Task: estimate the GGA-PBE result for a Rb2O(10-11) slab (R-3m) (14.6 Å thin film).
Answer: theoretical Eg (direct) 0.350 eV

Task: estimate the HSE06+D3(BJ) result for a 3C-SiC(110) slab (slab thickness 6.2 Å, H-passivated).
Answer: theoretical Eg (direct) 3.441 eV
Measurements on bulk SiC (cubic, F-43m) find a smallest direct gap of 6.0 eV (300 K).

Q: What does GGA-PBE give for a Zn5S4Se(010) slab (Cm) (5.7 Å thin film)?
A: The theoretical Eg (direct) is 2.463 eV.

Q: What does rev-vdW-DF2 give for a sheet of MoWSe4 (C2/m) (2 layers)?
A: The theoretical Eg (direct) is 1.342 eV.
Measurements on bulk MoWSe4 (alloy, P63/mmc) find a smallest direct gap of 1.6 eV (80 K, reflectance).

Q: What does HSE03 give for SnPbSSe (P3m1) (remark: doubtful: the gap is so narrow that the bands may be crossed or inverted)?
A: The theoretical Eg (direct) is 0.862 eV.

Task: estimate the GGA-PBEsol result for ScTlS2 (P6_3/mmc).
Answer: theoretical Eg (direct) 1.522 eV

Q: What does LDA (VWN) give for a sheet of 2H-SnS2 (P-3m1) (2 layers)?
A: The theoretical Eg (direct) is 1.557 eV.
As measured, bulk SnS2 (P-3m1) has a smallest direct gap of 2.88 eV (optical measurement).

Q: What does HSE06@PBE give for a hexagonal diamond Si(0001) slab (P6_3/mmc) (slab thickness 9.5 Å, H-passivated)?
A: The theoretical Eg (direct) is 2.180 eV.
Experiment gives bulk Si (phase not stated) a smallest direct gap of 3.4 eV (4.2 K, at the Γ point).